Crystal	Symmetry	Method	Average volume per atom [A^3/atom]	experiment
nickel	-	r²SCAN	11	volume 10.94 Å³/atom (diffraction)
PbCaZr₂O₆	I-42m	SevenNet-l3i5+D3(BJ) (machine-learned potential)	14	-
B₃PAsSb	P3m1	PET-MAD-S 1.6 (machine-learned potential)	14	-
hafnium oxide	Pca2₁	GGA-PBE	11	HfO2 (P21/c): volume 11.53 Å³/atom (diffraction)
ordered AlSb₀.₂P₀.₂As₀.₆	Cm	GFN1-xTB (tight binding)	22	-
Zn₂LaCP	P4mm	MACE-MPA-0 (machine-learned potential)	18	-
ZrHfTi2O8	C222	MACE-MPA-0 (machine-learned potential)	13	-
ScTaGe₄	F222	GGA-PBE	17	-
Co₃PtPd₈Ni₄	R3m	GGA-PBEsol	13	-
body-centered cubic strontium	-	PET-OMAD-S (machine-learned potential)	51	Sr (Fm-3m): volume 56.32 Å³/atom (diffraction)
ordered Al₁.₅Ga₀.₅NP	P3m1	GGA-PBEsol	15	-
Ba6GaBiO2	P4/mmm	SevenNet-l3i5 (machine-learned potential)	34	-
YAlO3	R-3c	r²SCAN	10	YAlO3 (P63/mmc): volume 12.34 Å³/atom (diffraction)
ordered Sn₀.₅Ge₀.₅O₂	I4₁/a	rigid-ion Morse (force field)	11	-
AgBiSeS	P2/m	GGA-PBEsol	23	-
diiron nitride	Pbcn	GGA-PBE	9	Fe2N (P-31m): volume 9.75 Å³/atom (diffraction)
defect chalcopyrite CdAl₂Te₄	-	PBEsol+D3(BJ)	30	-
Ge₃Sn₃P₅N₃	P-6	PET-MAD-S 1.6 (machine-learned potential)	20	-
ordered In₀.₂₅Ga₀.₇₅AlO₃	R3	GGA-PBEsol	9	-
Ta₃W₂C₅	Immm	r²SCAN	11	-
Sr₂TiVO₆	P4/mmm	WC	12	-
NiAs-type chromium monotelluride	-	GGA-PBEsol	21	volume 21.31 Å³/atom (diffraction)
Sc3TaO7	C2221	GGA-PBE	12	-
sodium hexachloroniobate	P2₁/c	MACE-MPA-0+D3(BJ) (machine-learned potential)	26	volume 26.04 Å³/atom (diffraction)
Ga2SeS	P3m1	PET-MAD-S 1.6+D3(BJ) (machine-learned potential)	23	-
lanthanum oxide	P-3m1	PET-MAD-S 1.6 (machine-learned potential)	16	La2O3 (Ia-3): volume 18.62 Å³/atom (diffraction)
hcp silver	-	GGA-PBEsol	17	volume 17.81 Å³/atom (diffraction)
ordered Zn₀.₁₂₅Hg₀.₃₇₅Cd₀.₅Te	C2	PET-OMat-S (machine-learned potential)	36	-
InGaAsSb	R3m	DFT-LDA	28	-
Li₂ClF	P4/mmm	PET-OMAD-S (machine-learned potential)	13	-
CdHfRe₂Fe₂	Pm	GGA-PBEsol	15	-
WTeO6	P21	GGA-PBE	14	-